| compound | space group | case | measured | method | remark | result |
|---|---|---|---|---|---|---|
| tetragonal Pt₈In(100) surface | I4/mmm, no. 139 | 16.8 Å film | - | r2SCAN | - | mean nearest-neighbour (NN) spacing 2.742 Å; film thickness measured between the outermost atomic centers 15.27 Å; shortest interatomic distance 2.699 Å |
| tetragonal NdZnAsO(101) surface | P4/nmm, no. 129 | 3.6 Å film | - | PBEsol+SOC | - | electron affinity 3.75 eV |
| MnO2 | Pnnm | neutral Mn vacancy, 24-atom cell | - | BEEF-vdW | - | N(E) within ~0.4 eV of EF 0.471 states/eV per atom; spin polarization near EF -15.49 %; net μ_spin per cell 3.719 μ_B; max. atomic spin moment ms 2.336 μ_B |
| tetragonal BaZn₃Al₄ | P4/mmm, no. 123 | Sn(Al), 1 in 16 | - | r2SCAN+rVV10+SOC | - | N(E) within ~0.4 eV of EF 0.304 states/eV per atom |
| BaSrPdAg3Ga4 | I212121 | - | - | optB88-vdW | doubtful: it includes the strain energy of another functional's geometry | formation energy per atom -0.40 eV per atom |
| rhombohedral Rb₂KAg₃Sb₂ | R3̄m, no. 166 | Sr(K), 1 in 4 | - | WC | doubtful: it includes the strain energy of another functional's geometry | substitution energy E_sub 0.27 eV |
| Fe2Co3Ir7 | Cmmm | - | - | HSE06 | - | magnetic moment per atom 1.22 μB/atom |
| La2Rh3GaSi4 | P-4m2 | neutral Si vacancy (site 3 of 3), 30-atom cell | - | PBEsol | - | N(E) within ~0.4 eV of EF 0.601 states/eV per atom |
| hexagonal AuCuGa₂O₄ | P6̄m2, no. 187 | Ni(Cu), 1 in 4 | - | r2SCAN | - | lattice parameter a 2.981 Å; c 11.89 Å; mean dopant-site bond length (CN = 2) 1.866 Å; ΔV/V (per-atom volumes) -0.202 % |
| cubic ZrCuGa | F4̄3m, no. 216 | - | - | HSE06 | doubtful: it includes the strain energy of another functional's geometry | formation energy per atom -0.41 eV per atom |
| ordered W₀.₅Mo₀.₅Se₀.₅Te₁.₅ | - | nanosheet | - | r2SCAN | - | lattice parameter a 3.496 Å; unit-cell parameter b 6.057 Å; height difference Δz between the highest and lowest atoms 3.663 Å |
| monoclinic Cd₉Hg₆Te₂Se₁₃ | Cm, no. 8 | far pair | - | AM05 | - | theoretical E_LUMO − E_HOMO 0.039 eV |
| rhombohedral Cu₂Sb₃ | R3̄c, no. 167 | - | - | SevenNet-0 (machine-learned potential) | - | formation energy per atom 0.06 eV per atom |
| orthorhombic B₃Si | Imma, no. 74 | Pd(B) (site 2 of 4), 1 in 24 | - | r2SCAN | - | substitution energy E_sub 4.19 eV |
| monoclinic Y₃GeTe₂ | C2/m, no. 12 | - | - | HSE06 | doubtful: it includes the strain energy of another functional's geometry | formation energy per atom -1.51 eV per atom |
| rhombohedral CaPtAl₂ | R3m, no. 160 | - | - | HSE06 | - | theoretical Eg 0.00 eV |
| cubic NbMnFeAl | F4̄3m, no. 216 | neutral Al(Nb), 32-atom cell | - | optB86b-vdW | - | N(E) within ~0.4 eV of EF 0.945 states/eV per atom; spin polarization near EF -54.63 %; net μ_spin per cell 9.88 μ_B; max. atomic spin moment ms 1.476 μ_B |
| rhombohedral MgCrF₆ | R3̄, no. 148 | Fe(Cr), 1 in 4 | - | r2SCAN | - | net μ_spin per cell 10 μ_B; max. atomic spin moment ms 3.543 μ_B |
| monoclinic ordered MgZr₀.₅Ti₀.₅N₂ | P2/m, no. 10 | Ta(Zr), 1 in 4 | - | PBEsol | - | substitution energy E_sub 0.48 eV |
| orthorhombic ordered PbSe₀.₅Te₀.₅(100) surface | Pmn2₁, no. 31 | 11.4 Å film | bulk PbSe0.5Te0.5 (alloy, Fm-3m): band gap 0.3 eV (300 K, optical gap) | TM | - | theoretical minimum direct band gap 0.873 eV |
| Pd3In | P63/mmc | - | - | PBEsol+DMFT | - | theoretical Eg 0.00 eV |
| Bi2Te3-type In₂Te₃ | R3̄m, no. 166 | Ca(In), 1 in 14 | - | HSE06 | doubtful: it includes the strain energy of another functional's geometry | substitution energy E_sub -2.38 eV |
| orthorhombic PbSnTeS | Pmmm, no. 47 | - | - | SevenNet-0 (machine-learned potential) | - | formation energy per atom -0.34 eV per atom |
| monoclinic Ba₃Zn₂NiO₆ | C2, no. 5 | - | - | HISS | - | atomic volume 16.6 Å^3/atom |
| rhombohedral PtAu₈Ag₆ | R3̄, no. 148 | - | - | PBEsol | - | formation energy per atom 0.02 eV per atom |
| trigonal Hf₃W₃C₄Si₂ | P3m1, no. 156 | neutral V(Hf) (site 3 of 3), 48-atom cell | - | r2SCAN | doubtful: the cells may differ in a second way, such as a distortion that only some of them made, so their differences needn't come from the stated change | displacement d_max of the most displaced host atom 0.208 Å |
| MoRh2Zn | P4/mmm | - | - | r2SCAN | - | lattice parameter a 2.813 Å; c 7.070 Å; theoretical density 10.89 g cm⁻³; mean nearest-neighbour (NN) spacing 2.645 Å; shortest interatomic distance 2.630 Å |
| tetragonal Y₄InSe₃ | I4/mmm, no. 139 | - | - | WC | doubtful: it includes the strain energy of another functional's geometry | formation energy per atom -1.53 eV per atom |
| delafossite CuAlO₂ | R3̄m, no. 166 | - | - | HSE06 | - | theoretical maximum gap around the Fermi energy 3.598 eV; theoretical E_LUMO − E_HOMO 3.598 eV |
| rhombohedral CdInSbS | R3m, no. 160 | - | - | PBEsol | - | B0 47 GPa |
| Au | Fm-3m | (0001) surface, 9.8 Å film | Au (Fm-3m): work function 5.28 eV (contact potential difference) | HSE06 | doubtful: the k-mesh, or the interpolation on it, may be too coarse | work function φ 5.08 eV |
| rhombohedral ZnAlAsSe(112̄0) surface | R3m, no. 160 | 4.0 Å film | - | HSE06 | - | VBM depth below vacuum 6.33 eV |